Simulation summary

Within DFT (PBE), the ordered W0.5Mo0.5(010) surface (space group #65) (11.1 Å slab) is found to have a WF of 4.75 eV.
Mg2SiGeO6 (space group #146) was studied in DFT (PBE), where its electron effective mass m* equals 0.39 m_e.
Within DFT (PBE), a neutral Ni vacancy (4-fold site) in Ni2P (space group P-62m) (27-atom cell) is found to have a density of states within about 0.4 eV of the Fermi energy of 0.542 states/eV per atom.
The (11-20) facet of zincite (ZnO) (8.2 Å slab) was studied in Tersoff (force field), where its surface energy per unit area equals 0.64 J/m².
Within DFT (PBEsol), Mg2HgZnSe4 (space group #8) is found to have a heat of formation of -0.80 eV/atom.
The H_i[0] defect in Mg14MoGa (space group #38) (cell size N_atoms = 32) was studied in DFT (PBEsol), where its density of states within about 0.4 eV of the Fermi energy equals 0.512 states/eV per atom.
Within SevenNet-l3i5+D3(BJ) (machine-learned potential), Ag8S3O (space group #216) is found to have an atomic volume of 24.0 Å³ per atom.
The Y_Ca defect (next to 1 Ge and 3 Si) in Sr2Ca2SiGe (space group #31) (1-in-8 replacement) was studied in AM05 (remark: doubtful), where its total magnetization of the cell equals 0.002 μ_B and its largest local spin magnetic moment μ_spin equals 0.000 μ_B.
The (100) surface of ZrO2 (space group P42/nmc) (8.9 Å film) was studied in DFT-LDA, where its surface energy per unit area equals 1.75 J/m². When ZrO2 (tetragonal, P42/nmc) is measured, the mean surface energy is 0.9 J/m² (powder, nanostructure, surface enthalpy, nanocrystalline, area from XRD crystallite size, oxide melt solution calorimetry).
Within r²SCAN+D3(BJ), the wolframite-type ScTaO4(010) surface (11.3 Å slab) is found to have an electron affinity of 2.78 eV.
rhombohedral WS2 was studied in PBE+D3(BJ), where its atomic volume equals 17.4 Å³ per atom. In the lab, it shows a volume of 17.74 Å³/atom (diffraction).
Within DFT (r2SCAN), the BeCdSn2P4(100) surface (space group #82) (5.7 Å slab) is found to have an ionisation energy of 4.79 eV.
Within DFT (PBEsol), the WGeSi(100) surface (space group #107) (8.1 Å slab) is found to have a surface energy per unit area of 2.56 J/m².
Within DFT (PBE), ilmenite CdSnO3 (space group R-3) is found to have a computed E_gap of 1.11 eV. Measurements on CdSnO3 (R-3) find a band gap of 3.07 eV (ilmenite).
the ordered Ga0.8Al0.2N(100) surface (space group #82) (3.5 Å slab) was studied in DFT (PBE), where its ionisation energy equals 5.13 eV.
Within PET-OMAD-S (machine-learned potential), the Pb5S2Se2Te(100) surface (space group #107) (4.3 Å slab) is found to have a surface energy per unit area of 0.23 J/m².
Within r²SCAN+D3(BJ), Bi3SbTe6 (space group #6) is found to have an electron effective mass m* of 0.12 m_e.
Within PW91, the (110) surface of β-Zn2V2O7 (space group C2/m) (5.0 Å film) is found to have a computed smallest valence-to-conduction band gap at the same k-point of 2.465 eV.
The F_i[0] defect in ordered AlP0.5Sb0.5 (space group #160) (cell size N_atoms = 28) was studied in DFT (PBEsol), where its computed largest energy gap near the Fermi level equals 0.515 eV and its computed HOMO-LUMO gap equals 0.000 eV.
the LaAu(010) surface (space group #63) (22.7 Å slab) was studied in PW91, where its density of states within about 0.2 eV of the Fermi energy equals 0.879 states/eV per atom.
the TiRuTe(110) surface (space group #216) (4.3 Å slab) was studied in DFT (r2SCAN), where its ionisation energy equals 4.07 eV.
Within DFT (PBE), the (010) surface of HfZrO4 (space group P21/m) (5.4 Å film) (remark: doubtful: the cell's symmetry or starting geometry may have kept it from a lower structure) is found to have a computed E_gap of 2.88 eV.
Within PBEsol+D3, ordered InSe0.75S0.25 (space group #12) is found to have a mh* (harmonic average over directions) of 0.124 m_e.
A slab cut parallel to the (100) plane of PdNiInSb (thickness: approx. 7 Å, indexing: ordered cell, substitution: Sn for outermost In) was studied in optB86b-vdW, where its density of states within about 0.2 eV of the Fermi energy equals 0.476 states/eV per atom.
Within PET-OMat-S+D3(BJ) (machine-learned potential), ordered Sc0.5In0.5N (space group #59) is found to have a bulk modulus of 181 GPa.
Within PBE0@PBE, a two-dimensional (2D) nanosheet of NaGeI3 (space group #11) (number of layers: 2) is found to have an electron affinity of 2.72 eV.
Within DFT (PBE), the (100) surface of α-CdSO4 (space group Pmn21) (13.0 Å film) (remark: doubtful: it includes the strain energy of another functional's geometry) is found to have a surface energy per unit area of 0.44 J/m².
the ordered Hg0.5Zn0.5Te(11-20) surface (space group #156) (9.0 Å slab) was studied in hybrid DFT (HSE06), where its ionisation energy equals 5.73 eV.
Within DFT-LDA, the Fe_Ni[0] defect (next to 4 Ni and 8 Pt) in FePt4Ni3 (space group #115) (cell size N_atoms = 32) is found to have a mean outward NN displacement Δr around the defect of -0.004 angstrom and a maximum host-atom displacement of 0.009 angstrom.
Within DFT (PBE), CsK2RbI2Br2 (space group #119) is found to have a polycrystalline shear modulus in the Voigt-Reuss-Hill approximation of 5.24 GPa, a VRH-averaged elastic modulus E of 13.46 GPa, a max. Γ phonon freq. (computed cell) of 116.2 cm⁻¹, a ΔE_mix vs. I4/mmm CsRb3I2Br2 and I4/mmm CsK3I2Br2 of -1.438 meV atom⁻¹, a Poisson's ratio (Hill) of 0.285 and a speed of sound (longitudinal, polycrystalline) of 2.380 km s⁻¹.
the NaCl-type YbS(001) surface (11.3 Å slab) was studied in HSEsol (remark: 4f levels left out), where its computed E_gap equals 2.88 eV. In the lab, bulk YbS (Fm-3m) shows an optical gap of 1.1 eV (optical absorption).
Within HSE06@PBE, a two-dimensional (2D) nanosheet of BiSbS3 (space group #8) (number of layers: 3) (remark: doubtful) is found to have an ionisation energy of 6.51 eV.